First-principles data

[MACE-MPA-0 (machine-learned potential)] MoMnAl [I4mm, No. 107]: volume = 14 Å³ per atom
[r2SCAN] K3ClBr2 [P-3m1, No. 164], at 0.5 GPa: volume = 33 Å³ per atom
[vdW-DF3-opt2] InAl5N4As2 [R3, No. 146]: hole mass (harmonic mean over directions) = 0.616 m_e
[EAM (force field)] MoNiCuAl [F-43m, No. 216]: shear modulus (Hill average) = 38.19 GPa, Young's modulus (Hill average) = 103.1 GPa, elastic constant C11 = 137.3 GPa, elastic constant C12 = 103.4 GPa, elastic constant C44 = 65.25 GPa, Poisson's ratio (Hill average) = 0.350
[rVV10] NbSe2 [C2/m, No. 12]: volume = 23 Å³ per atom; vs experimental value: NbSe2 (P-6m2): volume 21.56 Å³/atom (diffraction)
[PBEsol] KZrAsO5 [C2/c, No. 15]: static dielectric constant = 21
[PBEsol] Nb3Ru [C2/m, No. 12]: volume = 16 Å³ per atom
[r2SCAN] CaMg5Sb4 [P-3m1, No. 164]: density = 3.938 g/cm³, mean distance to the nearest neighbour = 2.906 Å, lattice constant a = 4.615 Å, lattice constant c = 14.83 Å, mean distance from the Sb site to its 7 nearest neighbours = 3.002 Å
[HSE06] Cd4SnSiO8 [F-43m, No. 216] (remark: doubtful): hole mass (harmonic mean over directions) = 1.282 m_e
[r2SCAN+SOC] L12 Ni3Sn: volume = 13 Å³ per atom; vs experimental value: volume 13.03 Å³/atom (diffraction)
[PBEsol] Au5GeSb [P4/mmm]: density = 14.75 g/cm³, mean distance to the nearest neighbour = 2.730 Å, lattice constant a = 4.411 Å, lattice constant c = 6.822 Å, mean distance from the Ge site to its 8 nearest neighbours = 2.644 Å
[MACE-MPA-0 (machine-learned potential)] Zr4CO [P2/m]: volume = 16 Å³ per atom
[HSE06] Fe2Co3Si [P-3m1, No. 164]: transverse speed of sound in a polycrystal = 3.958 km/s, elastic Debye temperature = 582.5 K
[SG4] BaLa2ZnTe5 [I4/mcm, No. 140]: formation energy = -1.3 eV per atom
[r2SCAN+D3(BJ)-ATM] Rb2TlInO4 [P2/m, No. 10]: static dielectric constant = 12
[PBEsol] Ba2Zn4AlGaSn2 [Amm2, No. 38]: volume = 23 Å³ per atom